BaU2S5 (P21/c): theory against experiment

Volume. In the lab it is 23.27 Å³/atom (100 K, diffraction). Calculations give 23.99 Å³/atom with r²SCAN.